Computed values

crystal, space group, case, experiment, functional, remark, result
Zr5ScC3, "Cm, no. 8", -, -, DFT (r2SCAN), -, calculated band gap 0.00 eV
2H-WSe2, -, -, highest zone-centre phonon 310 cm⁻¹ (resonant Raman scattering), PET-OMat-S+D3(BJ) (machine-learned potential), without LO-TO splitting, highest zone-center phonon frequency 305 cm-1
LiCaYF6, "P3, no. 143", -, -, mBEEF, doubtful: the cell isn't fully relaxed, calculated smallest direct gap 9.058 eV
Sc6Pd4AlIn, I4/mmm, -, -, PET-OMat-S (machine-learned potential), -, bulk modulus 92 GPa
wurtzite ZnO, -, +6.75% [0001]/[1-100] shear strain, "unstrained ZnO (wurtzite, P63mc): band gap 3.4 eV (300 K)", DFT-PBEsol, -, calculated band gap 0.67 eV
ordered In0.5Ga0.5N, "Pmn2_1, no. 31", -, -, PET-MAD-S 1.6 (machine-learned potential), -, volume 13.3 Å³/atom
C2I4S2, "P2_1/c, no. 14", -, -, mBEEF, -, mean electron effective mass 0.80 m_e
Ti3GaC2, P63/mmc, -, -, WC, -, formation energy -0.90 eV/atom
Zr4LiCu, Cmmm, -, -, AM05, -, density of states within about 0.2 eV of the Fermi level 0.642 states/eV per atom
RbScC2S2O4, "P-1, no. 2", -, -, DFT (r2SCAN), -, volume 18.3 Å³/atom
Sr2Sn, "Fm-3m, no. 225", keeping the Sr2Ge lattice, -, DFT (r2SCAN), -, mean distance to the nearest neighbour 3.311 Å; mean distance from the Sn site to its 8 nearest neighbours 3.311 Å
Fr2CaCl4, "I4/mmm, no. 139", -, -, DFT-PBEsol, doubtful: two programs disagree under PBEsol, mean electronic relative permittivity 2.759; long-wavelength refractive index (mean over directions) 1.661; birefringence (extraordinary less ordinary index) 0.000
La2Ru3Fe, "R-3m, no. 166", -, -, DFT (r2SCAN), doubtful, lowest optical phonon at the zone centre (negative if imaginary) 95.17 cm⁻¹
Zr2CoNi, P21/m, -0.5% biaxial strain in the (001) plane, -, DFT-PBEsol, without LO-TO splitting, highest zone-center phonon frequency 225 cm-1
Y2O2Te, "I4/mmm, no. 139", -, -, hybrid DFT (HSE06), -, volume 19.0 Å³/atom
In2B3N5, "I-4m2, no. 119", P = 2 GPa, -, PET-OMat-S (machine-learned potential), -, volume 9.1 Å³/atom
NbVC, I-42d, -, -, hybrid DFT (HSE06), -, calculated band gap 0.00 eV
KO, "P6_3/mmc, no. 194", -, KO (Cmce): volume 19.10 Å³/atom (diffraction), SevenNet-l3i5 (machine-learned potential), -, volume 18.2 Å³/atom
NaIn2GaI4, "P2/m, no. 10", uniaxial strain ε = -0.75% along [001], -, DFT-PBEsol, -, lowest optical phonon at the zone centre (negative if imaginary) 23.35 cm⁻¹
Ta4NbW, "C2/m, no. 12", -1.6% (010) biaxial strain, -, hybrid DFT (HSE06), -, calculated band gap 0.00 eV
BaRhAl4Si2, "P4/mmm, no. 123", -, -, DFT (r2SCAN), -, volume 19.1 Å³/atom
AuZn, "Pnma, no. 62", -, -, MACE-MPA-0 (machine-learned potential), -, lowest optical phonon at the zone centre (negative if imaginary) 40.50 cm⁻¹
ordered Ba0.5Sr0.5Te, "P4/mmm, no. 123", "+2% [001] uniaxial strain, lateral dimensions fixed", -, hybrid DFT (HSE06), -, calculated band gap 2.45 eV
Sn2S3Se, P-1, -, -, r2SCAN+D3(BJ), -, formation energy -0.55 eV/atom
Ba2SrO3, "Cmcm, no. 63", P = 6 GPa, -, DFT-PBEsol, -, volume 17.5 Å³/atom
Mg6IrAg2, "P-3m1, no. 164", -, -, LAK, -, volume 18.8 Å³/atom
LaGeTaO6, "P-31c, no. 163", -, -, DFT (r2SCAN), -, mean electron effective mass 1.09 m_e
Y2BiSbSe6, Pm, on the lattice of Y2BiSbS6, -, hybrid DFT (HSE06), -, calculated band gap 0.99 eV
TiNb2RuN2, "Imm2, no. 44", -, -, MS-PBEl, doubtful: it includes the strain energy of another functional's geometry, formation energy -0.68 eV/atom
BeZn4SeTe4, "Imm2, no. 44", +1% (100) biaxial strain, -, DFT-PBEsol, -, volume 25.9 Å³/atom
ZnP2, "I4_122, no. 98", keeping the CdP2 lattice, "unstrained ZnP2 (P41212): band gap 2.14 eV (300 K, indirect absorption edge)", GW (G₀W₀@PBEsol), -, calculated band gap 0.87 eV
BaCo2F6, "P-31m, no. 162", uniaxial strain ε = +2.4% along [11-20], -, r2SCAN0, -, net magnetic moment 0.67 μB/atom